{"formula": "NiTh", "sg": "Pnma", "xc": "DFT (PBEsol)", "theoretical VBM–CBM gap [eV]": 0.0}
{"formula": "Ga5InSe6", "case": "ultrathin sheet", "xc": "PBE0@PBE", "theoretical VBM–CBM gap [eV]": 3.5}
{"formula": "CdZnSSe", "sg": "Pmm2", "experiment": "Cd0.5Zn0.5S0.5Se0.5 (wurtzite, P63mc): band gap = 2.45 eV (film, 300 K, optical transmission)", "xc": "HSE06@PBE", "theoretical VBM–CBM gap [eV]": 1.8}
{"formula": "SnHf3Ge2Si2O16", "sg": "P1", "xc": "HSE06@PBE", "theoretical VBM–CBM gap [eV]": 5.5}
{"formula": "ordered Al0.5Ga1.5O3", "sg": "Cm", "experiment": "Al0.5Ga1.5O3 (alloy, monoclinic beta, C2/m): band gap = 5.15 eV (film, XPS energy loss onset)", "xc": "HSE06@PBE", "theoretical VBM–CBM gap [eV]": 4.5}
{"formula": "(10-10)-oriented NbTa2C3 surface", "sg": "P-3m1", "case": "8.2 Å thin film", "xc": "DFT (r2SCAN)", "theoretical VBM–CBM gap [eV]": 0.0}
{"formula": "rock-salt CaO", "sg": "Fm-3m", "experiment": "band gap = 6.9 eV (direct, from optical data)", "xc": "DFT (PBEsol)", "theoretical VBM–CBM gap [eV]": 3.5}
{"formula": "(10-10)-oriented TaVC2 surface", "sg": "R-3m", "case": "3.5 Å thin film", "xc": "rev-vdW-DF2", "theoretical VBM–CBM gap [eV]": 0.0}
{"formula": "SiO2 (silicon(IV) oxide)", "sg": "Pna21", "case": "(100) surface, 10.3 Å thin film", "experiment": "bulk SiO2 (phase not stated): band gap = 9.0 eV (300 K)", "xc": "HSE06@PBE", "theoretical VBM–CBM gap [eV]": 4.2}
{"formula": "InS", "sg": "R3m", "experiment": "InS (Pnnm): band gap = 1.9 eV (single crystal, 300 K, optical measurements)", "xc": "DFT-LDA", "theoretical VBM–CBM gap [eV]": 0.5}
{"formula": "β-gallium sesquioxide", "experiment": "band gap = 4.9 eV (direct)", "xc": "DFT (PBEsol)", "theoretical VBM–CBM gap [eV]": 2.2}
{"formula": "GaAlSb2", "sg": "Cm", "case": "(010) surface, 4.4 Å film", "xc": "HSE06@PBE", "theoretical VBM–CBM gap [eV]": 1.7}
{"formula": "(11-20)-oriented alpha-sodium aluminum dioxide surface", "sg": "R-3m", "case": "4.3 Å thin film", "xc": "DFT (PBEsol)", "theoretical VBM–CBM gap [eV]": 2.3}
{"formula": "(010)-oriented ordered Mg0.4Cd0.2Hg0.4S0.4Te0.6 surface", "sg": "Cm", "case": "8.7 Å thin film", "xc": "hybrid DFT (HSE06)", "theoretical VBM–CBM gap [eV]": 2.5}
{"formula": "HfO2", "sg": "P42/nmc", "case": "(100) surface, 3.6 Å film", "experiment": "bulk HfO2 (amorphous): band gap = 5.7 eV (electron energy loss spectroscopy)", "xc": "AM05", "theoretical VBM–CBM gap [eV]": 3.9}
{"formula": "La2TaSbO8", "sg": "Cm", "xc": "hybrid DFT (HSE06)", "theoretical VBM–CBM gap [eV]": 4.9}